Computed values

Formula & Space group & Case & Theory & Calculated band gap [eV] & expt. \\
\hline
lanthanum scandate & P3m1 & - & PBEsol & 3.54 & LaScO3 (Pnma): band gap 6.0 eV (onset of optical conductivity) \\
alpha-germanium telluride & R3m & +0.75% biaxial strain parallel to (0001) & HSE06@PBE & 0.72 & unstrained GeTe (R3m): optical gap 0.5 eV \\
ordered Zr$_{0.5}$Ti$_{0.5}$O$_{2}$ & Cmmm & +0.5% biaxial strain parallel to (001) & vdW-DF-C09 & 2.08 & unstrained Zr0.5Ti0.5O2 (alloy, Pbcn): band gap 3.65 eV (diffuse reflectance at room temperature) \\
cubic SrVO$_{3}$ & Pm$\bar{3}$m & ferromagnetic configuration & HSEsol & 0.00 & - \\
hexagonal H$_{2}$CdO$_{2}$ & - & ε_[0001] = -0.5%, uniaxial & r2SCAN+D3(BJ)-ATM & 2.30 & H2CdO2 (P-3m1): band gap 4.45 eV (nanostructure, 40 nm, optical absorption) \\
YScTa2O8 & P2 & -1.5% uniaxial strain along [100] & LDA & 4.10 & - \\
cubic barium titanate & - & +0.8% biaxial strain parallel to (001) & HSE06 & 3.02 & unstrained BaTiO3 (Pm-3m): band gap 3.41 eV (thermal gap from high-temperature equilibrium conductivity (above 600 C), conductivity minimum vs PO2) \\
ordered CdS$_{0.5}$Se$_{0.5}$ & P3m1 & (0001) biaxial strain, ε$_{∥}$ = +2.25%, ε$_{⊥}$ = 0 & HSE06@PBE & 1.55 & - \\
YAlN$_{2}$ & P3m1 & (0001) biaxial strain, ε$_{∥}$ = -2.4%, ε$_{⊥}$ = 0 & PBE & 2.02 & - \\
ZrNbO4 & R-3m & -2.25% uniaxial strain along [11-20] & PBEsol & 0.00 & - \\
aluminum tantalate & Cmc2$_{1}$ & - & HSE06@PBE & 5.10 & - \\
tetragonal rutile tin dioxide & - & (001) biaxial strain, ε$_{∥}$ = +3.6%, ε$_{⊥}$ = 0 & PBEsol & 0.33 & unstrained SnO2 (rutile, P42/mnm): band gap 3.7 eV \\